DFT results

Task: estimate the AM05 result for Ba2BiIrO6 (Fm-3m, cubic) (remark: doubtful: it includes the strain energy of another functional's geometry).
Answer: formation energy -1.7 eV/atom

Task: estimate the AM05 result for Ga5P4As (I-4m2).
Answer: formation energy -0.4 eV/atom

Q: What does PBEsol give for NbMoN2 (P-3m1, trigonal) (remark: without LO-TO splitting)?
A: The highest zone-center phonon is 611 cm-1.

Q: What does PET-OMAD-S (machine-learned potential) give for Nb4N5 (I4/m)?
A: The formation energy is -1.2 eV/atom.

Task: estimate the PBE result for alpha-quartz SiO2.
Answer: lattice constant a 5.018 Å, lattice constant c 5.507 Å, density 2.492 g/cm³ and mean distance to the nearest neighbour 1.623 Å
Experiment gives SiO2 (P3221) a = 4.913, c = 5.405 Å (quartz, 298 K) and a density of 2.648 g/cm³ (quartz, single crystal, 298 K).

Task: estimate the PBE result for MnNiTe2 (R-3m, rhombohedral) (remark: doubtful).
Answer: magnetic moment 0.8 μB/atom

Task: estimate the MACE-MPA-0 (machine-learned potential) result for KMgHBr2 (Pmmm, orthorhombic).
Answer: lowest optical phonon at the zone centre (negative if imaginary) 66.66 cm⁻¹

Task: estimate the PET-OMAD-S (machine-learned potential) result for AuCu3Sn4 (P2/m, monoclinic).
Answer: formation energy -0.1 eV/atom

Task: estimate the PW91 result for C15 MgZn2 (Fd-3m, cubic).
Answer: density of states within about 0.2 eV of the Fermi level 0.217 states/eV per atom

Task: estimate the PBEsol result for Hf2GeSiO8 (I-4, tetragonal).
Answer: bulk modulus 246 GPa

Q: What does GLLB-SC give for SnGeO4 (Cmmm, orthorhombic) ([010]–[001] shear strain: +0.75%)?
A: The calculated smallest direct gap is 2.418 eV.

Q: What does rev-vdW-DF2 give for Ru4GeP (P4mm, tetragonal) (remark: doubtful: the average over energy may be far from the value at the Fermi level itself, and can even change the other way)?
A: The density of states within about 0.2 eV of the Fermi level is 1.053 states/eV per atom.

Task: estimate the LDA result for GaAlPAs (R3m, rhombohedral) (-1% isotropic strain within the (11-20) plane).
Answer: calculated band gap 1.1 eV

Q: What does GFN1-xTB (tight binding) give for 4H-SiC (P63mc) (+0.8% uniaxial strain along [1-100])?
A: The energy relative to the unstrained cell is 0.788 meV/atom and the uniaxial stress, positive in tension is 2.795 GPa.

Q: What does PBEsol give for LiZnPS4 (I-4, tetragonal) (at 2 GPa)?
A: The volume is 20 Å³/atom.
When LiZnPS4 (I-4) at ambient pressure is measured, the volume is 20.96 Å³/atom (diffraction).

Q: What does r²SCAN give for CdCoAs2O7 (C2/c, monoclinic)?
A: The magnetic moment is 0.0 μB/atom.